According to PBEsol, Ag3NaI4 (P-43m, cubic) (+1.5% equibiaxial strain in (001)) has a calculated band-gap energy of 1.64 eV.

According to PBEsol, Bi3Eu (P4/mmm, tetragonal) (-1.5% equibiaxial strain in (001)) has a calculated band-gap energy of 0.00 eV.

At the HSE06@PBE level, AlGaIn2O6 (R3, rhombohedral) shows a calculated band-gap energy of 3.76 eV.

According to PBE, Zn3MgO4 (Pmm2, orthorhombic) (+0.8% strain applied along the [100] axis) has a calculated band-gap energy of 1.19 eV. When Mg0.25Zn0.75O (alloy, wurtzite, P63mc) is measured, the band gap is 3.8 eV (film, 300 K, optical absorption).

At the PBE0@PBE level, zinc-blende HfC (F-43m, cubic) (remark: doubtful: the step to a band edge, which was taken from another method's bands, may not hold here) shows a calculated band-gap energy of 1.67 eV.

According to r²SCAN+D3(BJ), orthorhombic Cu3Ba2YO7 has a calculated band-gap energy of 0.00 eV.

At the HSE06 level, a sheet of WMoO6 shows a calculated band-gap energy of 1.06 eV.

At the GW (G0W0@PBE) level, Al2SeS (P3m1, trigonal) (biaxially strained by +1.6% in the (0001) plane, cell otherwise fixed) shows a calculated band-gap energy of 2.20 eV.

At the HSE06@PBE level, Ge2Si (C2/m, monoclinic) (-0.5% equibiaxial strain in (010)) shows a calculated band-gap energy of 0.86 eV.

According to HSE06, NbTaC (P-3m1, trigonal) (+1.5% equibiaxial strain in (11-20)) (remark: doubtful: the step to a band edge, which was taken from another method's bands, may not hold here) has a calculated band-gap energy of 0.00 eV.

According to PBE, Co5CuSe8 (F-43m, cubic) has a calculated band-gap energy of 0.00 eV.

At the HSE06 level, ZrHfSSe3 (P3m1, trigonal) (biaxially strained by +1.5% in the (0001) plane, cell otherwise fixed) shows a calculated band-gap energy of 1.12 eV.

At the HSE06 level, Ti2BiLiO6 (P4/mmm, tetragonal) shows a calculated band-gap energy of 3.49 eV.

According to PBE0@PBE, perovskite BaZrS3 (Pnma) (-1.5% biaxial strain in the (010) plane) has a calculated band-gap energy of 2.59 eV. In the lab, unstrained BaZrS3 (distorted perovskite, Pnma) shows a band gap of 1.83 eV (powder, diffuse reflectance and transmittance).

According to WC, YC6 (Pm-3m, cubic) (with the lattice vectors of YB6) has a calculated band-gap energy of 0.00 eV.

According to HSE06@PBE, SiO2 (I41/amd, tetragonal) (-2.4% strain applied along the [100] axis) has a calculated band-gap energy of 8.01 eV. Measurements on unstrained SiO2 (quartz, P3121) find a band gap of 9.0 eV (approximate).

At the r²SCAN+D3(BJ) level, 4H-SnS2 (+1.6% equibiaxial strain in (0001)) shows a calculated band-gap energy of 1.19 eV. In the lab, unstrained SnS2 (4-layer polytype, P63mc) shows a band gap of 2.22 eV (optical absorption).

At the PBE level, NbTa3Li2Ag2O12 (R3, rhombohedral) (-0.8% equibiaxial strain in (0001)) shows a calculated band-gap energy of 2.03 eV.

According to AM05, CrSi2 (P6422, hexagonal) has a calculated band-gap energy of 0.31 eV. Experimentally, CrSi2 (P6422) has a band gap of 0.35 eV (C40, thermal gap, resistivity and Hall effect).

According to PBE, HfZr3C4 (Pm-3m) (+2.4% biaxial strain in the (110) plane) has a calculated band-gap energy of 0.00 eV.

At the LDA level, zinc-blende BP (F-43m) shows a calculated band-gap energy of 1.19 eV. Experimentally, BP (F-43m) has a band gap of 2.1 eV.

According to r²SCAN, AlGaMgSe4 (R3m) (remark: doubtful: so small a gap may close between the k-points) has a calculated band-gap energy of 0.09 eV.

According to PBE, TaSiC2 (P63mc, hexagonal) (P = 6 GPa) has a calculated band-gap energy of 0.00 eV.

At the PBE level, CdZnSi2O6 (C2/c) shows a calculated band-gap energy of 2.78 eV.

At the HSE03 level, CuLi2ClBr2 (P3m1, trigonal) shows a calculated band-gap energy of 3.81 eV.

According to r²SCAN+rVV10, Mo2W2SSe7 (Pm, monoclinic) (+4.5% equibiaxial strain in (001)) has a calculated band-gap energy of 0.42 eV.

According to WC, antifluorite Li2O (biaxially strained by +2% in the (111) plane, cell otherwise fixed) has a calculated band-gap energy of 4.79 eV. When unstrained Li2O (Fm-3m) is measured, the band gap is 8.0 eV.

According to LDA, 3R-MoS2 (R3m, rhombohedral) (-1.5% equibiaxial strain in (0001)) has a calculated band-gap energy of 0.73 eV.

At the LDA level, ZrTiSr2Se6 (P4/mmm, tetragonal) shows a calculated band-gap energy of 0.00 eV.

According to HSE06, Sn2SSe3 (P3m1) has a calculated band-gap energy of 1.23 eV.

At the HSE06@PBE level, Al4PAs3 (Pm, monoclinic) shows a calculated band-gap energy of 2.32 eV.

At the r²SCAN level, Ta3ZrC4 (R-3m, rhombohedral) shows a calculated band-gap energy of 0.00 eV.